DFT results

Lu3PbC (Pm-3m)
functional: LAK
mean atomic volume: 23 Å3/atom

Pb2ZnF6 (I4/mmm)
functional: HSE06
mean atomic volume: 14 Å3/atom

MgCdNi4Ga2 (Cmmm)
functional: r2SCAN+rVV10
mean atomic volume: 13 Å3/atom

cubic cadmium sulfide (F-43m)
functional: LDA
mean atomic volume: 24 Å3/atom
observed: volume = 24.81 Å³/atom (diffraction)

Li2BaNb2O7 (I4/mmm)
functional: SevenNet-0 (machine-learned potential)
mean atomic volume: 13 Å3/atom

LuAgOSe (P4/nmm)
functional: r²SCAN
mean atomic volume: 18 Å3/atom

hcp nickel (P63/mmc)
functional: LDA
mean atomic volume: 10 Å3/atom
observed: Ni (Fm-3m): volume = 10.94 Å³/atom (293 K, diffraction)

silica (P21/c), -0.75% biaxial strain parallel to (100)
functional: non-SCC DFTB (tight binding)
mean atomic volume: 15 Å3/atom
observed: unstrained SiO2 (P3221): volume = 12.56 Å³/atom (298 K, diffraction)

half-Heusler TiNiGe (F-43m), +2.4% uniaxial strain along [111]
functional: HSEsol
mean atomic volume: 14 Å3/atom

C15H7Cl2N4O2 (P21/c), at 0.5 GPa
functional: r2SCAN+D4
mean atomic volume: 11 Å3/atom
observed: C15H7Cl2N4O2 (P21/c) at ambient pressure: volume = 11.85 Å³/atom (293 K, diffraction)

CaMgSb (I4/mmm), -1% uniaxial strain along [001]
functional: BEEF-vdW
mean atomic volume: 27 Å3/atom

CrAl4 (I4/m), FM spin arrangement
functional: r²SCAN
remark: doubtful: it relaxed to a cell whose proportions differ from the given one's by over 8%
mean atomic volume: 15 Å3/atom